(NH4)2Mo4O13 (P-1): calculated and measured properties

Volume
- experiment: 10.98 Å³/atom (295 K, diffraction)
- experiment: 10.94 Å³/atom (diffraction)
- calculated, r2SCAN+rVV10: 10.71 Å³/atom